Simulation summary

| crystal | space group | system | measured | method | remark | result |
|---|---|---|---|---|---|---|
| rhombohedral strontium hafnium oxide | R3m | - | SrHfO3 (cubic perovskite, Pm-3m): band gap 6.1 eV | HSE06@PBE | - | computed energy band gap 5.6 eV |
| trigonal tellurium | P3₂21 | - | volume 33.94 Å³/atom (diffraction) | DFT (PBEsol) | - | cell volume per atom 32 Å³ per atom |
| MgSnSi2O7 | C2 | - | - | DFT (PBE) | - | shortest O–X distance (X in the first shell) 1.621 Å; first-shell O bond distance (max.) 1.655 Å |
| platinum(IV) oxide | - | nanosheet, +1.6% in-plane biaxial strain | - | PW91 | - | E(ε) − E(0) 7.592 meV atom⁻¹; mean in-plane stress (σ_xx + σ_yy)/2 (negative in compression) 2.566 N/m |
| orthorhombic ordered Zr₀.₇₅Ti₀.₂₅O₂ | Amm2 | -1.5% axial strain in the [100] direction | - | DFT (PBE) | - | first-shell O bond distance (max.) 2.100 Å; mean ε_trans 0.610 % |
| monoclinic ordered GaP₀.₂₅As₀.₇₅ | Pc | (010) in-plane biaxial strain of +1% | - | PW91 | - | cell volume per atom 24 Å³ per atom |
| trigonal ordered AlP₀.₅As₀.₅ | P3m1 | at 0.5 GPa | - | DFT (PBE) | - | cell volume per atom 22 Å³ per atom |
| hexagonal TaWS₄ (tantalum tungsten sulfide) | P6̄m2 | (0001) in-plane biaxial strain of +1% | - | optB88-vdW | - | computed energy band gap 0.0 eV |
| InY2AlN4 | P3m1 | -0.5% biaxial strain in the (0001) plane | - | HSE06@PBE | - | computed minimum vertical band gap 2.109 eV |
| hexagonal AlNbC₂ (aluminum niobium carbide) | P6̄ | - | - | DFT (PBE) | - | heat of formation 0.4 eV/atom |
| GeSi9 | Cm | - | - | PET-MAD-S 1.6 (machine-learned potential) | - | bulk modulus 86 GPa |
| cubic intermetallic Mg₂TlGa | F4̄3m | - | - | rSCAN | doubtful | mean magnitude of the group velocity on the Fermi surface 9.914 10⁵ m/s |
| AlInGa2S6 | R3 | +3% uniaxial strain along [11-20] | - | SevenNet-l3i5+D3(BJ) (machine-learned potential) | - | cell volume per atom 19 Å³ per atom |
| orthorhombic CrMnTe₂ (chromium manganese telluride) | Pnnm | - | - | DFT-LDA | - | heat of formation 0.1 eV/atom |
| trigonal intermetallic CoCu₂ | P3̄m1 | at 4 GPa | - | SevenNet-0 (machine-learned potential) | - | cell volume per atom 11 Å³ per atom |
| orthorhombic ordered Sc₀.₇₅Ga₀.₂₅N | Pmmm | - | - | DFT-LDA | - | cell volume per atom 11 Å³ per atom |
| monoclinic lead zirconate titanate 50/50 | Cm | - | - | MACE-MPA-0+D3(BJ) (machine-learned potential) | - | cell volume per atom 14 Å³ per atom |
| TaWMoN3 | R3 | - | - | DFT (PBE) | - | bulk modulus 351 GPa |
| In3GaSe2S2 | P3m1 | at 6 GPa | - | PBE+D3(BJ) | - | computed energy band gap 0.8 eV |
| Cs2ZrF6 | P-3m1 | - | - | HSE06@PBE | - | computed energy band gap 9.6 eV |
| NiAs-type TiAs | P63/mmc | started as NiAs type | - | PET-OMat-S (machine-learned potential) | - | cell volume per atom 18 Å³ per atom |
| rhombohedral KO₂Sb | R3̄m | - | - | SCAN | doubtful: the gap is so narrow that the bands may be inverted | electron effective mass 0.37 m_e |
| rhombohedral Ag₃Au₃Sb₂ (silver gold antimonide) | R3m | at 4 GPa | - | DFT (PBEsol) | - | electronic density of states near the Fermi level (within about 0.2 eV) 0.405 states/eV per atom |
| roquesite (copper indium disulfide) | - | (100) in-plane biaxial strain of -2% | unstrained CuInS2 (roquesite, I-42d): a = 5.51, c = 11.05 Å; unstrained CuInS2 (roquesite, chalcopyrite type, I-42d): density 4.74 g/cm³ (from X-ray cell) | DFT (PBE) | - | lattice parameter c 11.01 Å; mass per unit volume 4.676 g cm⁻³; ⟨d_NN⟩ 2.365 Å; shortest In–X distance (X in the first shell) 2.508 Å; first-shell In bond distance (max.) 2.511 Å; out-of-plane strain ε_⊥ for the (100) orientation 2.566 % |